Computed values

| Formula | Space group | System | Theory | Remark | Result | measured |
|---|---|---|---|---|---|---|
| Br1 In1 O1 | Pmmn | temperature: 300 | Boltzmann equation in the hybrid HSE06+D3 | - | HSE06-BTE ⟨κ_l⟩ at 300 K 5.12 W m⁻¹ K⁻¹; smallest eigenvalue of κ_lat (HSE06, phonon BTE, T = 300 K) 0.81 W m⁻¹ K⁻¹; ratio of κ_L along the most conductive direction to that along the least conductive at 300 K (Boltzmann transport, HSE06) 9.04; mean frequency-normalised phonon linewidth at 300 K from HSE06 Boltzmann transport 2.54 %; HSE06 BTE fraction of phonon thermal conductivity arising from intermode tunneling at 300 K 1.60 % | - |
| O4 Sr2 Zr1 | P42/ncm | temperature: 300 | Boltzmann equation in the hybrid HSE06 | - | HSE06-BTE ⟨κ_l⟩ at 300 K 1.84 W m⁻¹ K⁻¹; smallest eigenvalue of κ_lat (HSE06, phonon BTE, T = 300 K) 1.15 W m⁻¹ K⁻¹; ratio of κ_L along the most conductive direction to that along the least conductive at 300 K (Boltzmann transport, HSE06) 1.90; mean frequency-normalised phonon linewidth at 300 K from HSE06 Boltzmann transport 6.34 %; HSE06 BTE fraction of phonon thermal conductivity arising from intermode tunneling at 300 K 35.52 % | - |
| Ga1 Hg1 Sb1 Te1 | R3m | temperature: 300 | Boltzmann equation in the hybrid HSE06 | - | HSE06-BTE ⟨κ_l⟩ at 300 K 2.70 W m⁻¹ K⁻¹; smallest eigenvalue of κ_lat (HSE06, phonon BTE, T = 300 K) 1.95 W m⁻¹ K⁻¹; ratio of κ_L along the most conductive direction to that along the least conductive at 300 K (Boltzmann transport, HSE06) 1.58; mean frequency-normalised phonon linewidth at 300 K from HSE06 Boltzmann transport 3.03 % | - |
| Ga3 N4 Y1 | Cm | temperature: 300 | Boltzmann equation in the hybrid HSE06 | - | HSE06-BTE ⟨κ_l⟩ at 300 K 26.02 W m⁻¹ K⁻¹; smallest eigenvalue of κ_lat (HSE06, phonon BTE, T = 300 K) 17.80 W m⁻¹ K⁻¹; ratio of κ_L along the most conductive direction to that along the least conductive at 300 K (Boltzmann transport, HSE06) 2.09; mean frequency-normalised phonon linewidth at 300 K from HSE06 Boltzmann transport 0.70 %; HSE06 BTE fraction of phonon thermal conductivity arising from intermode tunneling at 300 K 0.00 % | - |
| Te1 Zn1 | F-43m | temperature: 300 | Boltzmann equation in the hybrid HSE06 | - | HSE06-BTE ⟨κ_l⟩ at 300 K 17.26 W m⁻¹ K⁻¹; smallest eigenvalue of κ_lat (HSE06, phonon BTE, T = 300 K) 17.26 W m⁻¹ K⁻¹; ratio of κ_L along the most conductive direction to that along the least conductive at 300 K (Boltzmann transport, HSE06) 1.00; mean frequency-normalised phonon linewidth at 300 K from HSE06 Boltzmann transport 0.99 % | thermal conductivity = 0.18 W/(cm K) (cubic, 300 K) |
| perovskite BaSnO3 | - | temperature: 300 | Boltzmann equation in the hybrid HSE06 | - | HSE06-BTE ⟨κ_l⟩ at 300 K 7.95 W m⁻¹ K⁻¹; smallest eigenvalue of κ_lat (HSE06, phonon BTE, T = 300 K) 7.95 W m⁻¹ K⁻¹; ratio of κ_L along the most conductive direction to that along the least conductive at 300 K (Boltzmann transport, HSE06) 1.00; mean frequency-normalised phonon linewidth at 300 K from HSE06 Boltzmann transport 2.40 %; HSE06 BTE fraction of phonon thermal conductivity arising from intermode tunneling at 300 K 4.00 % | thermal conductivity = 9.7 W/(m K) (polycrystal, 95% dense, 295 K, from thermal diffusivity and heat capacity) |
| Ca2 Cd1 Hg1 Se4 | I-42m | temperature: 300 | Boltzmann equation in the hybrid HSE06 | - | HSE06-BTE ⟨κ_l⟩ at 300 K 1.45 W m⁻¹ K⁻¹; smallest eigenvalue of κ_lat (HSE06, phonon BTE, T = 300 K) 0.97 W m⁻¹ K⁻¹; ratio of κ_L along the most conductive direction to that along the least conductive at 300 K (Boltzmann transport, HSE06) 1.74; mean frequency-normalised phonon linewidth at 300 K from HSE06 Boltzmann transport 3.10 %; HSE06 BTE fraction of phonon thermal conductivity arising from intermode tunneling at 300 K 8.00 % | - |
| Fe1 O8 P2 Sr1 Zn1 | P-1 | temperature: 300 | Boltzmann equation in the hybrid HSE06 | without scattering by spins | HSE06-BTE ⟨κ_l⟩ at 300 K 2.12 W m⁻¹ K⁻¹; smallest eigenvalue of κ_lat (HSE06, phonon BTE, T = 300 K) 1.77 W m⁻¹ K⁻¹; ratio of κ_L along the most conductive direction to that along the least conductive at 300 K (Boltzmann transport, HSE06) 1.37 | - |
| 2H-LiNbS2 | P63/mmc | temperature: 300 | Boltzmann equation in the hybrid HSE06 | - | HSE06-BTE ⟨κ_l⟩ at 300 K 14.72 W m⁻¹ K⁻¹; smallest eigenvalue of κ_lat (HSE06, phonon BTE, T = 300 K) 2.59 W m⁻¹ K⁻¹; ratio of κ_L along the most conductive direction to that along the least conductive at 300 K (Boltzmann transport, HSE06) 8.03; mean frequency-normalised phonon linewidth at 300 K from HSE06 Boltzmann transport 1.40 %; HSE06 BTE fraction of phonon thermal conductivity arising from intermode tunneling at 300 K 1.00 % | - |
| half-Heusler ZrIrAs | - | temperature: 300 | Boltzmann equation in the hybrid HSE06 | - | HSE06-BTE ⟨κ_l⟩ at 300 K 15.74 W m⁻¹ K⁻¹; smallest eigenvalue of κ_lat (HSE06, phonon BTE, T = 300 K) 15.74 W m⁻¹ K⁻¹; ratio of κ_L along the most conductive direction to that along the least conductive at 300 K (Boltzmann transport, HSE06) 1.00; mean frequency-normalised phonon linewidth at 300 K from HSE06 Boltzmann transport 0.45 %; HSE06 BTE fraction of phonon thermal conductivity arising from intermode tunneling at 300 K 0.47 % | - |
| chalcopyrite CuGaTe2 | - | temperature: 300 | Boltzmann equation in the hybrid HSE06+D3 | - | HSE06-BTE ⟨κ_l⟩ at 300 K 13.93 W m⁻¹ K⁻¹; smallest eigenvalue of κ_lat (HSE06, phonon BTE, T = 300 K) 13.62 W m⁻¹ K⁻¹; ratio of κ_L along the most conductive direction to that along the least conductive at 300 K (Boltzmann transport, HSE06) 1.07; mean frequency-normalised phonon linewidth at 300 K from HSE06 Boltzmann transport 1.04 %; HSE06 BTE fraction of phonon thermal conductivity arising from intermode tunneling at 300 K 1.01 % | thermal conductivity = 0.064 W/(cm K) (chalcopyrite) |
| Mn1 O3 Zr1 | R3c | temperature: 300 | Boltzmann equation in the hybrid HSE06 | without scattering by spins | HSE06-BTE ⟨κ_l⟩ at 300 K 6.86 W m⁻¹ K⁻¹; smallest eigenvalue of κ_lat (HSE06, phonon BTE, T = 300 K) 6.61 W m⁻¹ K⁻¹; ratio of κ_L along the most conductive direction to that along the least conductive at 300 K (Boltzmann transport, HSE06) 1.11 | - |
| N8 Si6 Sr1 | Imm2 | temperature: 300, grain: 1 | Boltzmann equation in the hybrid HSE06 | - | HSE06-BTE ⟨κ_l⟩ at 300 K 13.83 W m⁻¹ K⁻¹; mean frequency-normalised phonon linewidth at 300 K from HSE06 Boltzmann transport 0.89 %; HSE06 BTE fraction of phonon thermal conductivity arising from intermode tunneling at 300 K 2.63 %; mean LTC in 1 nm grains at 300 K from Boltzmann transport calculations with the HSE06 hybrid functional 1.67 W m⁻¹ K⁻¹ | - |
| In2AlN3 | Cmc21 | temperature: 300 | Boltzmann equation in the hybrid HSE06 | - | HSE06-BTE ⟨κ_l⟩ at 300 K 52.81 W m⁻¹ K⁻¹; smallest eigenvalue of κ_lat (HSE06, phonon BTE, T = 300 K) 47.77 W m⁻¹ K⁻¹; ratio of κ_L along the most conductive direction to that along the least conductive at 300 K (Boltzmann transport, HSE06) 1.18; mean frequency-normalised phonon linewidth at 300 K from HSE06 Boltzmann transport 0.40 %; HSE06 BTE fraction of phonon thermal conductivity arising from intermode tunneling at 300 K 0.00 % | - |
| Hf2 O7 Zn3 | Cmc21 | temperature: 300 | Boltzmann equation in the hybrid HSE06 | - | HSE06-BTE ⟨κ_l⟩ at 300 K 3.52 W m⁻¹ K⁻¹; smallest eigenvalue of κ_lat (HSE06, phonon BTE, T = 300 K) 3.36 W m⁻¹ K⁻¹; ratio of κ_L along the most conductive direction to that along the least conductive at 300 K (Boltzmann transport, HSE06) 1.08; mean frequency-normalised phonon linewidth at 300 K from HSE06 Boltzmann transport 3.04 %; HSE06 BTE fraction of phonon thermal conductivity arising from intermode tunneling at 300 K 16.50 % | - |
| Li2CuSb | F-43m | temperature: 300 | Boltzmann equation in the hybrid HSE06 | - | HSE06-BTE ⟨κ_l⟩ at 300 K 3.56 W m⁻¹ K⁻¹; smallest eigenvalue of κ_lat (HSE06, phonon BTE, T = 300 K) 3.56 W m⁻¹ K⁻¹; ratio of κ_L along the most conductive direction to that along the least conductive at 300 K (Boltzmann transport, HSE06) 1.00; mean frequency-normalised phonon linewidth at 300 K from HSE06 Boltzmann transport 3.32 %; HSE06 BTE fraction of phonon thermal conductivity arising from intermode tunneling at 300 K 6.93 % | - |
| Ga1 Se1 Zr1 | P4/nmm | temperature: 300, grain: 1 | Boltzmann equation in the hybrid HSE06 | without scattering by electrons; metallic, and in good metals electrons carry most of the heat; the lattice part leaves out scattering by electrons, so may be too high | HSE06-BTE ⟨κ_l⟩ at 300 K 10.94 W m⁻¹ K⁻¹; smallest eigenvalue of κ_lat (HSE06, phonon BTE, T = 300 K) 5.17 W m⁻¹ K⁻¹; ratio of κ_L along the most conductive direction to that along the least conductive at 300 K (Boltzmann transport, HSE06) 2.67; mean LTC in 1 nm grains at 300 K from Boltzmann transport calculations with the HSE06 hybrid functional 0.990 W m⁻¹ K⁻¹ | - |
| Ga1 O6 Sb1 Sr2 | R-3 | temperature: 300 | Boltzmann equation in the hybrid HSE06 | - | HSE06-BTE ⟨κ_l⟩ at 300 K 2.62 W m⁻¹ K⁻¹; phonon thermal conductivity κ_ph at 300 K in the direction of poorest heat conduction, calculated with HSE06 2.49 W m⁻¹ K⁻¹; maximum-to-minimum directional phonon thermal conductivity ratio at 300 K from HSE06 1.15; mean phonon Γ/ω (HSE06, 300 K) 4.0 %; HSE06 BTE fraction of phonon thermal conductivity arising from intermode tunneling at 300 K 20.27 % | - |
| Ga1 Ge1 O3 | P-31m | temperature: 300 | Boltzmann equation in the hybrid HSE06 | - | HSE06-BTE ⟨κ_l⟩ at 300 K 37.45 W m⁻¹ K⁻¹; smallest eigenvalue of κ_lat (HSE06, phonon BTE, T = 300 K) 23.72 W m⁻¹ K⁻¹; ratio of κ_L along the most conductive direction to that along the least conductive at 300 K (Boltzmann transport, HSE06) 1.87; mean frequency-normalised phonon linewidth at 300 K from HSE06 Boltzmann transport 0.96 % | - |
| Sb2 Sn1 Te4 | R-3m | temperature: 300 | Boltzmann equation in the hybrid HSE06+D3 | k-mesh untested | HSE06-BTE ⟨κ_l⟩ at 300 K 1.83 W m⁻¹ K⁻¹; smallest eigenvalue of κ_lat (HSE06, phonon BTE, T = 300 K) 1.409 W m⁻¹ K⁻¹; ratio of κ_L along the most conductive direction to that along the least conductive at 300 K (Boltzmann transport, HSE06) 1.44 | thermal conductivity = 0.56 W/(m K) (320 K, less the electrons' part) |
| sphalerite-type CdTe | - | temperature: 300 | Boltzmann equation in the hybrid HSE06 | - | HSE06-BTE ⟨κ_l⟩ at 300 K 6.84 W m⁻¹ K⁻¹; smallest eigenvalue of κ_lat (HSE06, phonon BTE, T = 300 K) 6.84 W m⁻¹ K⁻¹; ratio of κ_L along the most conductive direction to that along the least conductive at 300 K (Boltzmann transport, HSE06) 1.00; mean frequency-normalised phonon linewidth at 300 K from HSE06 Boltzmann transport 2.20 % | thermal conductivity = 5.714 W/(m K) (295 K, photopyroelectric) |
| Al1 B1 Cu2 Se4 | I-4 | temperature: 300 | Boltzmann equation in the hybrid HSE06 | - | HSE06-BTE ⟨κ_l⟩ at 300 K 4.39 W m⁻¹ K⁻¹; smallest eigenvalue of κ_lat (HSE06, phonon BTE, T = 300 K) 4.20 W m⁻¹ K⁻¹; ratio of κ_L along the most conductive direction to that along the least conductive at 300 K (Boltzmann transport, HSE06) 1.14; mean frequency-normalised phonon linewidth at 300 K from HSE06 Boltzmann transport 2.20 %; HSE06 BTE fraction of phonon thermal conductivity arising from intermode tunneling at 300 K 3.00 % | - |
| Cr2 Mg1 O4 | Fd-3m | temperature: 300 | Boltzmann equation in the hybrid HSE06 | without scattering by spins | HSE06-BTE ⟨κ_l⟩ at 300 K 60.43 W m⁻¹ K⁻¹; smallest eigenvalue of κ_lat (HSE06, phonon BTE, T = 300 K) 60.43 W m⁻¹ K⁻¹; ratio of κ_L along the most conductive direction to that along the least conductive at 300 K (Boltzmann transport, HSE06) 1.00 | - |
| BaCu2O3 | Cmmm | temperature: 300 | Boltzmann equation in the hybrid HSE06 | without scattering by spins | HSE06-BTE ⟨κ_l⟩ at 300 K 6.00 W m⁻¹ K⁻¹; smallest eigenvalue of κ_lat (HSE06, phonon BTE, T = 300 K) 3.27 W m⁻¹ K⁻¹; ratio of κ_L along the most conductive direction to that along the least conductive at 300 K (Boltzmann transport, HSE06) 2.38 | - |